DFT (LDA) gives TiO₂ [Fd3̄m, No. 227] (+1.5% equibiaxial strain in (001)) (remark: without LO-TO splitting) a highest Γ-point phonon frequency of 1002 1/cm. Experimentally, unstrained TiO2 (rutile, P42/mnm) has a highest zone-centre phonon of 826 cm⁻¹ (B2g, highest Raman-active mode).
PET-OMat-S (machine-learned potential) predicts that hexagonal diamond Si [P6₃/mmc, No. 194] (uniaxial strain ∥ [11̄00]: -1%) (remark: without LO-TO splitting) has a highest Γ-point phonon frequency of 509 1/cm. When unstrained Si (4-layer polytype, P63/mmc) is measured, the highest zone-centre phonon is 516 cm⁻¹ (powder, Raman at room temperature).
DFT (PBE) predicts that ordered RbCl₀.₈I₀.₂ [P4/mmm, No. 123] (remark: without LO-TO splitting) has a highest Γ-point phonon frequency of 155 1/cm.
PBE+D3(BJ) predicts that Hf₃PtS₈ [P2/m, No. 10] (remark: without LO-TO splitting) has a highest Γ-point phonon frequency of 344 1/cm.